Computed values

Compound  Space group  Case  Functional  Remark  Result  measured
Nb3Ta2Mo4  P-3m1  -  WC  doubtful  density of states within about 0.2 eV of the Fermi level 0.689 states/eV per atom  -
GaAlAsSb  Pmm2  -1.6% biaxial strain parallel to (001)  LDA  -  volume 24.7 Å³/atom  -
Co3Zn  P-6m2  -  PBEsol  -  volume 10.9 Å³/atom  -
GaAl5SbAs5  P3m1  -4.5% biaxial strain parallel to (0001)  GFN1-xTB (tight binding)  -  energy relative to the unstrained cell 42.45 meV/atom; mean in-plane stress, positive in tension -6.978 GPa  -
V2Os3  I4/mmm  -  PBEsol  -  elastic constant C33 431.1 GPa; elastic constant C44 139.3 GPa; Poisson's ratio (Hill average) 0.326; longitudinal speed of sound in a polycrystal 5.324 km/s; transverse speed of sound in a polycrystal 2.704 km/s; elastic Debye temperature 378.2 K  -
BaSr2CaTe4  P2/m  -  PBEsol  -  static dielectric constant 12.9  -
Pd2Zn3  P-3m1  -  optB88-vdW  -  formation energy -0.38 eV/atom  -
Cs2InSb  Amm2  -  PBEsol+D3(BJ)  -  formation energy -0.33 eV/atom  -
ordered Ta2.5Nb0.5C2  P4/m  -  BEEF-vdW  -  density of states within about 0.2 eV of the Fermi level 0.432 states/eV per atom  -
Ga3AlAsSb3  Cm  fixed Ga3AlPSb3 cell  HSE06  -  computed smallest direct gap 0.870 eV  -
Sr2MnO2Cl2  I4/mmm  -  PBEsol  -  lowest optical phonon at the zone centre (negative if imaginary) 85.85 cm⁻¹  -
LaAgNiZn  R3m  -  PET-OMat-S (machine-learned potential)  -  shear modulus (Hill average) 22.47 GPa; Young's modulus (Hill average) 60.86 GPa; elastic constant C11 107.7 GPa; elastic constant C12 61.91 GPa; elastic constant C13 50.19 GPa; elastic constant C33 90.82 GPa  -
Mo3B4  Immm  -  PBEsol  -  elastic Debye temperature 753.9 K  -
AlPt3  Pm-3m  -  PBEsol  -  density of states within about 0.2 eV of the Fermi level 0.656 states/eV per atom; mean Fermi velocity 3.866 10⁵ m/s  -
GeS  P4/nmm  -  r2SCAN+rVV10  -  volume 20.7 Å³/atom  GeS (Pnma): volume 20.54 Å³/atom (diffraction)
AlGaTe3  Cc  -2% biaxial strain parallel to (100)  HSE12s  -  computed smallest direct gap 1.412 eV; energy relative to the unstrained cell 5.134 meV/atom; mean in-plane stress, positive in tension -1.356 GPa  -